First-principles data

Compound, Symmetry, System, Functional, Remark, Result, expt.
KTaO₃, "Pm3̄m, cubic", "neutral oxygen self-interstitial, calculated in a cell of 40 atoms", HSEsol, -, theoretical largest gap near EF 3.040 eV; theoretical E_LUMO − E_HOMO 3.040 eV, "undoped KTaO3 (Pm-3m): band gap 3.5 eV (powder, diffuse reflectance)"
CsMg₂Cd₂As₃, "Pmmm, orthorhombic", -, HSE06, -, theoretical largest gap near EF 1.329 eV; theoretical E_LUMO − E_HOMO 1.329 eV, -
MgInGaO₄, "Imma, orthorhombic", "zinc replacing indium, 1 of 4 replaced", DD-r2SCANH, -, theoretical largest gap near EF 3.235 eV; theoretical E_LUMO − E_HOMO 0.000 eV; net spin magnetization integrated over the cell 1 μ_B; maximum local spin moment 0.203 μ_B, -
GaAl₅P₄As₂, "P3m1, trigonal", "silicon replacing gallium, 1 of 4 replaced", HSE06, -, theoretical largest gap near EF 1.874 eV; theoretical E_LUMO − E_HOMO 0.000 eV, -
ordered Hf₀.₅Zr₀.₂₅Ti₀.₂₅Se₂, "P2/m, monoclinic", -, PBE0, -, theoretical largest gap near EF 1.483 eV; theoretical E_LUMO − E_HOMO 1.483 eV, -
Ra₂MgSb₂, "Ibam, orthorhombic", "germanium replacing antimony, 1 of 12 replaced", HSE06, -, theoretical largest gap near EF 0.593 eV; theoretical E_LUMO − E_HOMO 0.593 eV; net spin magnetization integrated over the cell 1 μ_B; maximum local spin moment 0.335 μ_B, -
ordered GaTe₀.₃₇₅Se₀.₆₂₅, "Pm, monoclinic", -, TPSSh, -, theoretical largest gap near EF 1.246 eV; theoretical E_LUMO − E_HOMO 1.246 eV, -
Hf₂Ni₂GaBi, "Fdd2, orthorhombic", -, rev-vdW-DF2, -, theoretical largest gap near EF 0.337 eV; theoretical E_LUMO − E_HOMO 0.337 eV, -
ordered WSe₁.₅Te₀.₅, "P1, triclinic", "antimony replacing selenium (site 6 of 6), 1 of 12 replaced", r2SCAN+D3(BJ)-ATM, -, theoretical largest gap near EF 0.854 eV; theoretical E_LUMO − E_HOMO 0.000 eV, -
ordered Cd₀.₇₅Zn₀.₂₅O, "Pmn2₁, orthorhombic", -, LC-ωPBE, -, theoretical largest gap near EF 6.459 eV; theoretical E_LUMO − E_HOMO 6.459 eV, "Cd0.75Zn0.25O (alloy, Fm-3m): optical gap 2.8 eV"
Cd₂Zn₄S₃Se₃, "P3m1, trigonal", "neutral zinc self-interstitial, calculated in a cell of 48 atoms", HLE17, -, theoretical largest gap near EF 0.306 eV; theoretical E_LUMO − E_HOMO 0.000 eV, -
TaO₂F, "Ima2, orthorhombic", "tungsten replacing tantalum, 1 of 8 replaced", HSE06, "doubtful: a missing or small moment may come from starting with too little spin, or none", theoretical largest gap near EF 3.375 eV; theoretical E_LUMO − E_HOMO 0.000 eV; net spin magnetization integrated over the cell 0.000 μ_B; maximum local spin moment 0.000 μ_B, "undoped TaO2F (Pm-3m): optical gap 4.1 eV (powder, diffuse reflectance)"